Calculated properties

We ran HSE06+D3(BJ) on PbZnO2 [#11] and found that its calculated smallest direct gap is 2.971 eV.

When an ultrathin sheet of ordered W0.5Mo0.5S2 [#8] (2 layers) is calculated with HSE06@PBE, the calculated smallest direct gap is 2.130 eV. In experiments on bulk W0.5Mo0.5S2 (alloy, P63/mmc), the smallest direct gap is 1.92 eV (80 K, reflectance).

When a LiSiNO(100) slab [#29] (10.4 Å film) is calculated with PBEsol, the calculated smallest direct gap is 3.717 eV.

When WMoS3Te [#6] is calculated with PBE0@PBE, the calculated smallest direct gap is 2.622 eV.

When β-GaS [P63/mmc] is calculated with LDA, the calculated smallest direct gap is 1.322 eV. Measurements on it find a smallest direct gap of 2.92 eV (modulated reflectance at room temperature).

When an ordered CdSe0.25Te0.75(010) slab [#8] (11.5 Å film) is calculated with PBEsol, the calculated smallest direct gap is 1.296 eV.

We ran revPBE+D3(BJ) on a film, in (110) orientation, of Ca2SrPBi (about 9 Å thick (on the ordered crystal's own axes), with Sb for the outermost Bi) and found that its calculated smallest direct gap is 0.868 eV.

When a LiP5(100) slab [#33] (15.7 Å film) is calculated with LDA, the calculated smallest direct gap is 0.779 eV.

When a GeSc2Te4(100) slab [#119] (8.7 Å film) is calculated with PBEsol, the calculated smallest direct gap is 0.640 eV.

We ran HSE06@PBE on rutile HfO2 [#136] and found that its calculated smallest direct gap is 5.912 eV. Measurements on HfO2 (monoclinic, P21/c) find a smallest direct gap of 5.61 eV (powder, 300 K, diffuse reflectance).

We ran PBE on the (11-20) surface of MgLa2TiO6 [R-3] (11.1 Å film) and found that its calculated smallest direct gap is 3.298 eV.

We ran PBE+D4 on an ordered In0.5Ga0.5N(11-20) slab [#156] (5.0 Å film) and found that its calculated smallest direct gap is 0.658 eV. Experiment gives In0.5Ga0.5N (alloy, wurtzite, P63mc) a band gap of 1.75 eV (film, 295 K, optical absorption).

When a sheet of 1T-SnSe2 [P-3m1] (2 layers) is calculated with PBE0@PBE, the calculated smallest direct gap is 2.244 eV. In experiments on bulk SnSe2 (CdI2 type, P-3m1), the smallest direct gap is 1.62 eV (single crystal, 300 K, forbidden direct transitions, optical absorption edge).

We ran GLLB-SC on a sheet of rhombohedral Bi2Se3 [R-3m] (2 layers) and found that its calculated smallest direct gap is 1.062 eV. In experiments on Bi2Se3 (tetradymite-type, 6 quintuple layers, R-3m), the optical gap is 0.5 eV (few layers, film, 6 layers, optical absorption).

We ran HSE06@PBE on rock salt NaF [#225] and found that its calculated smallest direct gap is 9.055 eV. Experimentally, it has a band gap of 11.5 eV.

We ran PBE on TiSiN2O [#9] and found that its calculated smallest direct gap is 2.460 eV.

When an ordered CdSe0.5Te0.5(100) slab [#31] (4.4 Å film) is calculated with PBE0@PBE, the calculated smallest direct gap is 3.646 eV.

We ran PBE0@PBE on an ordered Sn0.5Si0.5O2(010) slab [#65] (13.0 Å film) and found that its calculated smallest direct gap is 3.883 eV.

When a hexagonal Li3P(10-10) slab (3.6 Å film) is calculated with PBEsol, the calculated smallest direct gap is 0.868 eV.

We ran HSE06@PBE on a CdPbO2(010) slab [#11] (6.0 Å film) and found that its calculated smallest direct gap is 3.267 eV.

When an ordered Hf0.5Zr0.5O2(100) slab [#59] (5.4 Å film) is calculated with PBE0@PBE, the calculated smallest direct gap is 5.062 eV.

When a sheet of CaBiS2F [P4/nmm] (2 layers) is calculated with HSE06@PBE (remark: doubtful: the k-points may have missed a band edge, or a crossing of bands), the calculated smallest direct gap is 0.906 eV.

When δ-GaSe is calculated with rev-vdW-DF2, the calculated smallest direct gap is 0.672 eV. As measured, GaSe (P63mc) has a band gap of 2.3 eV (film, 3 layers, 77 K, scanning tunnelling spectroscopy).

When an InGaAlAs3(010) slab [#8] (4.1 Å film) is calculated with HSE06@PBE, the calculated smallest direct gap is 2.430 eV.

We ran HSE06@PBE on a KNa2SbS4(001) slab [#121] (7.8 Å film) and found that its calculated smallest direct gap is 3.491 eV.

We ran HSE06@PBE on the (11-20) surface of alpha-LiGaO2 [R-3m] (5.8 Å film) and found that its calculated smallest direct gap is 4.274 eV. Measurements on bulk LiGaO2 (Pna21) find a band gap of 5.6 eV (powder, optical band gap).

We ran PBEsol on the (11-20) surface of 4H-ZnS [P63mc] (5.7 Å film) and found that its calculated smallest direct gap is 2.688 eV. Measurements on bulk ZnS (4H, P63mc) find a band gap of 3.85 eV.

We ran HSE06@PBE on an ultrathin sheet of BN [#42] (1 layer) and found that its calculated smallest direct gap is 6.126 eV. In the lab, BN (hexagonal (h-BN), P63/mmc) shows a smallest direct gap of 6.4 eV (film, 300 K, photocurrent spectroscopy).

When an ultrathin sheet of MoSSe [#156] (2 layers) is calculated with rVV10, the calculated smallest direct gap is 1.462 eV.

We ran PBE0@PBE on the (001) surface of chlorargyrite (AgCl) (16.6 Å film) and found that its calculated smallest direct gap is 4.571 eV. Experiment gives bulk AgCl (Fm-3m) a smallest direct gap of 5.15 eV.

When an ultrathin sheet of tetradymite-type Sb2SeTe2 (3 layers) is calculated with WC, the calculated smallest direct gap is 0.238 eV. As measured, bulk Sb2SeTe2 (R-3m) has a band gap of 0.34 eV (296 K, optical transmission).

We ran PBE+D3 on a Ge2N2O(010) slab [#36] (11.6 Å film) and found that its calculated smallest direct gap is 1.820 eV.